| Compound | Space group | Case | Functional | Remark | Volume per atom [Å3/atom] | measured |
|---|---|---|---|---|---|---|
| Al5NP3As | R3m | - | GFN1-xTB (tight binding) | - | 19.7 | - |
| dicalcium cuprate (Ca2CuO3) | Immm | - | HSEsol | - | 12.1 | volume 12.56 Å³/atom (diffraction) |
| B2NP | I-42d | -3.6% biaxial strain in the (001) plane | SevenNet-l3i5 (machine-learned potential) | - | 8.1 | - |
| IrPt4 | I4/m | - | mBEEF | - | 14.4 | - |
| CuC2N2S2 | P-1 | - | rVV10 | not the ground state | 17.3 | volume 17.25 Å³/atom (300 K, diffraction) |
| ZrTiZn | P4/nmm | - | MACE-MPA-0 (machine-learned potential) | - | 18.2 | - |
| LuTi2Ga4 | I4/mmm | +2.4% axial strain in the [001] direction | rMS-RPBEl | - | 17.6 | - |
| HfNbSe4 | P2/m | - | rVV10 | - | 24.0 | - |
| Ag2CdSiSe4 | I-42m | -0.5% axial strain in the [001] direction | DFT-HSE06 | - | 25.9 | - |
| ordered Hf1.5Ti0.5AlC | P3m1 | - | DFT-PBEsol | - | 15.6 | - |
| wurtzite cadmium sulfide | - | -2% axial strain in the [11-20] direction | DFT-r2SCAN | - | 25.3 | unstrained CdS (P63mc): volume 25.12 Å³/atom (diffraction) |
| YCuTe2 | P-3m1 | - | DFT-r2SCAN | - | 26.1 | - |